{"compound": "ordered GeTe0.25Se0.75", "space_group": "R3m, no. 160", "method": "r2SCAN+rVV10", "K0 [GPa]": 37, "lab value": "GeTe0.25Se0.75 (alloy, P63mc): bulk modulus = 20 GPa (synchrotron powder XRD in a diamond anvil cell)"}
{"compound": "rocksalt LaTe", "method": "r2SCAN", "imaginary part of the interband dielectric function averaged over 800–2500 nm": 2.7, "volume-normalized absorption cross-section of a small spherical particle in water, averaged over λ = 700–1350 nm [μm² per μm³]": 22.7, "volume-normalized absorption cross-section of a small spherical particle in water, averaged over λ = 400–700 nm [μm² per μm³]": 20.2}
{"compound": "wurtz-stannite Li2CdSnS4", "method": "HSE06", "calculated electronic band gap [eV]": 3.07, "lab value": "band gap = 3.26 eV (powder, diffuse reflectance)"}
{"compound": "Rb3BP2(0 1 0)", "space_group": "C2/c, no. 15", "method": "r2SCAN", "specific surface energy [J/m²]": 0.23}
{"compound": "Sc2BiO", "space_group": "P4/nmm, no. 129", "method": "r2SCAN", "calculated electronic band gap [eV]": 0.00}
{"compound": "TiTcSn4", "space_group": "I4/mcm, no. 140", "method": "r2SCAN", "atomic volume [Å3/atom]": 21.2}
{"compound": "HfTi2N", "space_group": "C2/m", "method": "r2SCAN", "K0 [GPa]": 154}
{"compound": "trigonal Se", "space_group": "P3121, no. 152", "method": "a fit to the RPA's screening (on r2SCAN's bands)", "inverse range of the dielectric screening [Å⁻¹]": 1.19}
{"compound": "AcPd2Ge2", "space_group": "C2/c, no. 15", "method": "r2SCAN, from the Fermi surface", "average Drude plasma frequency [eV]": 3.49}
{"compound": "wurtzite GaN", "space_group": "P63mc", "system": "wavelength: 589", "method": "HSE06 with independent particles", "α at 589 nm based on the HSE06 electronic structure [per μm]": 0, "independent-particle optical dielectric constant from the HSE06 band structure": 4.73, "constringence from HSE06 hybrid-functional bands": 23.9, "lab value": "electronic permittivity = 5.3"}
{"compound": "Hf2Hg", "space_group": "I4/mmm", "system": "(105) surface", "method": "r2SCAN", "workfunction [eV]": 4.07}
{"compound": "ZrO2", "space_group": "P42/nmc, no. 137", "method": "PBE0, of the electrons alone, at long wavelengths", "birefringence Δn": 0.107, "refractive index n": 2.171, "lab value": "ZrO2 (baddeleyite, P21/c): size of the birefringence = 0.07 (single crystal, at 589 nm); ZrO2 (tetragonal, P42/nmc): refractive index = 2.05 (film, visible region, approximate)"}
{"compound": "Ba5InI4", "space_group": "I4/m, no. 87", "method": "r2SCAN", "root-mean-square band velocity at EF [10⁵ m/s]": 4.10, "plasma frequency along the a axis [eV]": 1.63, "plasma energy along the b direction [eV]": 1.63, "c-axis plasma frequency [eV]": 2.08}
{"compound": "ScGe2", "space_group": "Cmcm", "system": "(151) surface", "method": "LDA", "workfunction [eV]": 3.86}
{"compound": "Y3Zr2Sb3", "space_group": "P4/mmm, no. 123", "method": "r2SCAN", "magnetic moment [Bohr magnetons per atom]": 0.00}
{"compound": "ZnIn2SnSb4", "space_group": "I-42m, no. 121", "method": "r2SCAN+rVV10 with the gap of HSE06, with independent particles", "optical constant k of the film at 193 nm": 2.29, "film refractive index at 193 nm": 0.89}